Computed values

indium antimonide (Cmcm) (-1% biaxial strain in the (100) plane) was studied in DFT (r2SCAN), where its atomic volume equals 28.3 Å³/atom. Experiment gives unstrained InSb (F-43m) a volume of 33.98 Å³/atom (diffraction).

Within SevenNet-l3i5+D3(BJ) (machine-learned potential), Al1 Ga3 N3 P1 (R3m) (remark: without LO-TO splitting) is found to have a top zone-centre optical mode of 572 1/cm.

CuSc4MnSe8 (R3m) was studied in PBEsol+DMFT, where its maximum dynamically screened moment of a d shell in the paramagnetic state equals 4.156 Bohr magnetons and its highest instantaneous on-site magnetic moment of the d electrons equals 4.247 Bohr magnetons.

Cd1 Mg4 Te8 Zn3 (C2) was studied in PET-MAD-S 1.6 (machine-learned potential), where its formation energy equals -0.83 eV per atom.

Within SevenNet-0+D3(BJ) (machine-learned potential), Ca1 N1 P1 Sr2 (Imma) is found to have a formation energy of -1.00 eV per atom.

Pd1 Sc2 Zr1 (P4/mmm) was studied in PET-OMAD-S (machine-learned potential), where its arithmetic mean of the Voigt and Reuss shear moduli equals 32.17 GPa, its polycrystalline Young's modulus (Hill) equals 85.19 GPa, its elastic stiffness coefficient c$_{11}$ equals 124.8 GPa, its elastic stiffness coefficient c$_{12}$ equals 60.04 GPa, its elastic stiffness coefficient c$_{13}$ equals 70.59 GPa and its elastic stiffness coefficient c$_{33}$ equals 85.14 GPa.

Within PET-OMAD-S (machine-learned potential), Ag1 Au3 In3 Sb2 (C222$_{1}$) is found to have a formation energy of -0.11 eV per atom.

Hf1 Rh1 Sn1 (Pnma) was studied in DFT (r2SCAN), where its volumetric mass density equals 11.57 g/cm3, its average nearest-neighbor distance ⟨d$_{NN}$⟩ equals 2.710 Å, its lattice constant a equals 6.854 Å, its unit cell dimension b equals 4.257 Å, its cell length c equals 7.875 Å and its Sn-site bond length averaged over the 9 nearest neighbours equals 2.854 Å.

Mg8 Se1 Te7 (Pmm2) was studied in LAK (remark: doubtful: it includes the strain energy of another functional's geometry), where its formation energy equals -1.01 eV per atom.

Within DFT (PBEsol), Ge1 O4 Ti1 (I$\bar{4}$) (-0.75% biaxial strain in the (001) plane) is found to have an electron band mass of 1.94 mₑ.

Cu3 Fe1 Mg2 (R$\bar{3}$m) was studied in PET-OMat-S (machine-learned potential) (remark: not the ground state), where its bulk modulus K equals 89 GPa.

Al2 Cr1 Ge1 (I4/mmm) was studied in DFT (r2SCAN), where its atomic volume equals 15.0 Å³/atom.

Ca2 Ge3 O8 (C2/m) was studied in rigid-ion Morse (force field), where its bulk modulus K equals 149 GPa.

Hf7 Ni6 (R$\bar{3}$m) was studied in DFT (PBEsol), where its computed band gap equals 0.00 eV.

Within RPA@r2SCAN, Na1 Nb1 O6 Sr1 Ti1 (F$\bar{4}$3m) is found to have a formation energy of -3.01 eV per atom.

Within DFT (r2SCAN), Sn2Ge2Si3 (R3m) (-1.6% biaxial strain in the (0001) plane) is found to have an atomic volume of 24.2 Å³/atom.

Within DFT (PBEsol), diiron silicide (P$\bar{3}$m1) (spins alternating (11-20) planes) is found to have a DOS within ~0.4 eV of E$_{F}$ of 0.845 states/eV per atom.

Within MACE-MPA-0 (machine-learned potential), tantalum (Fd$\bar{3}$m) is found to have an energy relative to the Cccm phase of 25.18 meV per atom.

Within SevenNet-l3i5 (machine-learned potential), Hf3Pt2PdAl3 (P-62m) is found to have a bulk modulus K of 155 GPa.

Within hybrid DFT (HSE06), SrAg2Pb2 (P4/nmm) (on the lattice of SrAg2Sn2) is found to have a computed band gap of 0.00 eV.

Within HSE06+D3, carbon dioxide (P4$_{2}$/mnm) is found to have a lowest zone-center optical phonon frequency (negative if imaginary) of 87.34 1/cm.

C$_{14}$H$_{14}$N$_{4}$O$_{4}$ (P$\bar{1}$) (at 2 GPa) was studied in HSEsol, where its computed minimum vertical band gap equals 3.068 eV.

Within PBE0, N4 Nb2 Ta1 V1 (Pmm2) is found to have a computed band gap of 0.00 eV.

As4 B1 Ga4 P1 (Imm2) (+2% biaxial strain in the (100) plane) was studied in vdW-DF3-opt2, where its energy difference ΔE with respect to the unstrained lattice equals 7.855 meV per atom and its half-trace of the in-plane stress tensor (compression negative) equals 3.212 GPa.